Simulation summary

According to rev-vdW-DF2, ZrHfBrCl5 [Cm] has a volume of 26.6 Å³/atom.
At the PBE level, the YInAl2N4 (11-20) surface [R3m] (film thickness 4.7 Å) (remark: doubtful: it includes the strain energy of another functional's geometry) shows a surface energy of 1.10 J/m2.
At the PET-OMAD-S (machine-learned potential) level, the L12 Au3Ni (111) surface [Pm-3m] (film thickness 4.6 Å) shows a surface energy of 1.15 J/m2.
At the r2SCAN level, a neutral interstitial H atom (H(i)) in ZrNbW2N4 [Pmm2] (32-atom supercell) (remark: doubtful) shows a density of states within about 0.4 eV of the Fermi level of 0.283 states/eV per atom.
At the HSE06 level, a sheet of orthorhombic germanium(II) selenide (3L) shows an electron affinity of 3.42 eV. Measurements on GeSe (Pnma) find an electron affinity of 4.27 eV (ionisation energy less the band gap).
According to r2SCAN+rVV10, a (0001) film of MgTiO3 (about 9 Å thick, with Sr for the outermost Mg) has an ionization energy of 3.35 eV.
At the PBE0@PBE level, a neutral Te monovacancy (V(Te)) (site 1 of 5) in Al7Te10 [R32] (34-atom supercell) shows a calculated widest gap near the Fermi level of 2.230 eV and a calculated gap between filled and empty levels of 2.230 eV.
According to PBE+D3(BJ), a sheet of MoReS3Se [Pm] (1 layer) (remark: doubtful) has a work function of 4.61 eV.
According to r2SCAN, La2SnS5 [Pbam] (remark: doubtful) has a density of states within about 0.4 eV of the Fermi level of 0.034 states/eV per atom.
According to HSE06, a sheet of GeCrTe3 has an electron affinity of 4.19 eV.
At the PBE+D3(BJ) level, a sheet of In2SeS [Cm] (1L) (remark: doubtful) shows an electron affinity of 4.50 eV.
At the SCAN level, CsGaS2-mC16 (remark: doubtful) shows a mean electron mass of 0.33 m_e.
At the PBE level, Ti3CN2 [P-3m1] shows a density of states within about 0.2 eV of the Fermi level of 0.394 states/eV per atom.
According to PBEsol, the (0001) surface of hcp Al [P63/mmc] (9.4 Å film) (remark: doubtful: it includes the strain energy of another functional's geometry) has a surface energy of 0.95 J/m2. In experiments on Al (Fm-3m), the mean surface energy is 0.98 J/m² (solid-vapor surface).
According to PBE+D3(BJ), a neutral Ta vacancy in TaNbS3Se [P3m1] (24-atom cell) has a mean outward shift of the defect site's first shell of neighbours of 0.048 Å and a largest shift of a host atom of 0.535 Å.
According to PET-OMAD-S (machine-learned potential), CsK3Na4Se4 [P-43m] has a volume of 33.4 Å³/atom.
At the PBEsol level, the (001) surface of B20 NiSi [P213] (8.9 Å film) shows a surface energy of 1.08 J/m2.
According to LDA, a sheet of WSeTe [P63mc] (1L) (remark: doubtful) has an electron affinity of 4.21 eV.
At the PBE+D3(BJ) level, a substitutional Cd impurity at the Ti site (Cd(Ti)) in alpha-titanous chloride [R-3] (dopant: Cd, 25%) shows a lattice constant a of 6.176 Å, a lattice constant c of 17.46 Å, a mean distance from the doped site to its 6 nearest neighbours of 2.604 Å and a change in volume per atom of 6.626 %.
At the LDA level, a neutral Hf vacancy in HfZrSSe3 [P3m1] (24-atom cell, from the pure elements) (remark: doubtful: it includes the strain energy of another functional's geometry) shows a defect formation energy of 7.24 eV.
According to LDA, the wurtzite indium monophosphide (10-10) surface (film thickness 10.7 Å) has an electron affinity of 4.30 eV. Measurements on InP (zincblende, F-43m) find an electron affinity of 4.38 eV.
According to r2SCAN, the chalcopyrite MgSnAs2 (110) surface (film thickness 10.8 Å) has a calculated smallest direct gap of 1.218 eV.
At the r2SCAN level, a (100) film of manganese monophosphide (thickness ≈ 10 Å, B substituted for the outermost P) shows a density of states within about 0.2 eV of the Fermi level of 0.541 states/eV per atom, a spin polarisation near the Fermi level of -8.79 % and a largest spin moment on one atom of 2.366 μB.
According to r2SCAN, the Zr3WRu2Si3 (010) surface [Amm2] (film thickness 5.9 Å) has a density of states within about 0.2 eV of the Fermi level of 0.866 states/eV per atom.